Calculated properties

crystal & space group & case & theory & remark & result & measured \\
\hline
SeTi3 & Cmcm, orthorhombic & - & r²SCAN & - & phonon-limited resistivity at 300 K along the most conductive direction (r2SCAN, with any spin-orbit correction) 84.09 μΩ·cm & - \\
GaIn2Na & Pnma, orthorhombic & - & r2SCAN+rVV10 & - & G 11 GPa; Young's modulus of elasticity 31 GPa & - \\
Ba5GeBr4 & I4/m & start: r²SCAN & G0W0@r2SCAN & - & excited-electron lifetime at 2 eV from one-shot GW 2.4 fs; G₀W₀ IMFP for 2 eV electrons 0.8 nm; G₀W₀ IMFP for 5 eV electrons 0.3 nm & - \\
InSc3Se6 & R3, rhombohedral & - & strained cells' levels (r2SCAN, without spin-orbit coupling) & - & CBM deformation potential E_def 0.3 eV & - \\
1T-palladium diselenide & - & - & r²SCAN & - & K0 49 GPa & - \\
As4Be2SiSn & I-4, tetragonal & - & harmonic phonons in HSE06 (as a correction to r2SCAN's) & - & one-dimensional root-mean-square displacement of tin at 298 K (HSE06) 0.0829 Å; HSE06 Sn-projected mean phonon frequency 148 cm^-1 & - \\
CoP2 & P21/c & - & r²SCAN & - & computed electronic band gap 0.6 eV & band gap 0.34 eV (powder, temperature dependence of resistivity) \\
Ga2SZr4 & C2/m, monoclinic & - & r²SCAN & - & electron-phonon resistivity at 300 K 46 μΩ·cm & - \\
In6LiZr & P4/mmm, tetragonal & - & r²SCAN & - & E_f -0.3 eV/atom & - \\
Hf2ON2 & P1 & - & HSE & - & magnetic moment 0.0 μB/atom & - \\
AsAuGe & C2, monoclinic & - & r2SCAN+rVV10 & - & K0 80 GPa & - \\
MgFeGeO4 & Pnma & - & r2SCAN+U & - & volumetric mass density 4.56 g/cm^3; decomposition energy (negative if stable) 27 meV atom⁻¹ & - \\
O8Se2Si & C2/c, monoclinic & - & a fit to the RPA's screening (on r2SCAN's bands) & - & inverse screening length μ 1.39 Å⁻¹ & - \\
Ga10La3Ni & Pmmm, orthorhombic & - & r2SCAN+rVV10 & - & magnetic moment 0.0 μB/atom & - \\
HgLi2Tl & P4/mmm, tetragonal & (210)-oriented surface & r2SCAN+rVV10 & - & surface energy per unit area 0.7 J/m2 & - \\
Y2TeI2 & R-3m & - & r2SCAN+rVV10 & - & E_f -1.5 eV/atom & - \\
La3MoO7 & Pmn21 & - & r2SCAN+U & the magnetic order is undecided & largest site-resolved magnetic moment 0.54 μ_B; μ0M 0.07 T; energy change from FM to the most stable non-FM ordering 0.0 meV per magnetic atom & - \\
N3Pr4 & R-3m, rhombohedral & (01-18)-oriented surface & r²SCAN & - & WF 2.5 eV & - \\
Bi2OSr3 & Pbam, orthorhombic & - & r²SCAN & - & E_f -1.6 eV/atom & - \\
N3PSi & P2_1, monoclinic & - & HSE & - & lattice thermal conductivity κa at 300 K (Boltzmann transport, HSE06 hybrid functional) 107.74 W/m·K; b-axis lattice thermal conductivity at 300 K (HSE06, phonon BTE) 119.11 W/m·K; c-axis lattice thermal conductivity at 300 K from the Boltzmann transport equation with HSE06 112.21 W/m·K; phonon mean free path at 50% cumulative lattice thermal conductivity at 300 K (BTE, HSE06) 292.8 nm; isotropic average of κl at 300 K in the absence of isotopic disorder (HSE06 Boltzmann transport calculation) 112.96 W/m·K; four-phonon scattering fraction for heat-carrying phonons at 300 K (BTE, HSE06) 4.4 % & - \\
BiNb5 & P4_2/mmc, tetragonal & (102)-oriented surface & r²SCAN & - & surface energy per unit area 2.0 J/m2 & - \\
BaPd2S4 & P21/m & - & r²SCAN & - & r2SCAN electronic dielectric constant 9.17 & - \\
zinc hydroxide phosphate & P-1, triclinic & - & r²SCAN & - & a-axis lattice thermal conductivity at 300 K (r2SCAN, phonon BTE) 3.98 W/m·K; κL along b at 300 K (r2SCAN, phonon BTE) 4.08 W/m·K; c-axis κ_lat at 300 K from first-principles Boltzmann transport (r²SCAN) 3.10 W/m·K; thermal-conductivity-weighted median phonon mean free path at 300 K from r2SCAN BTE calculations 38.8 nm; r2SCAN-BTE orientationally averaged lattice thermal conductivity at 300 K in the isotopically pure limit 3.62 W/m·K; relative weight of four-phonon processes in the scattering of heat-conducting phonons at 300 K (r2SCAN Boltzmann transport) 10.1 % & - \\
strontium scandate & Fd-3m, cubic & - & r²SCAN & - & G 40 GPa; Young's modulus of elasticity 110 GPa & - \\
CaMnO4Sn & Pnma, orthorhombic & - & r2SCAN+U & - & computed electronic band gap 0.5 eV & - \\
RbPO2F2 & Pnma & (001) surface & GGA-PBEsol & - & ionization potential 7.0 eV & - \\
TbS & Fm-3m & - & r²SCAN & - & volumetric mass density 7.47 g/cm^3; N(EF) 0.42 per eV per atom & density 7.56 g/cm³ (NaCl type) \\
AgHgSc2 & Fm-3m, cubic & - & r²SCAN & - & mean atomic volume 21 Å³/atom & - \\
CdGaSbTe & Pmn2_1, orthorhombic & - & HSE & - & computed electronic band gap 1.0 eV & - \\
Hf3Lu4O12 & P-1, triclinic & - & r²SCAN & - & average sound velocity vm 3.29 km s⁻¹; fastest elastic wave speed in any crystal direction 5.87 km s⁻¹; lowest elastic wave velocity along any direction 2.41 km s⁻¹; polycrystalline acoustic impedance 54.2 MRayl; κ_min (Cahill, 300 K) 1.02 W/m·K & - \\
hexagonal delafossite CuO2Y & - & - & r2SCANh & - & static dielectric constant κ 10 & - \\
Mg3MnTe4 & Pmm2, orthorhombic & temperature: 300 & Boltzmann equation in r2SCAN & - & r2SCAN BTE mode-averaged phonon linewidth normalized by frequency at 300 K 0.91 %; coherence fraction κC/(κP + κC) at 300 K from r2SCAN BTE calculations 0.71 % & - \\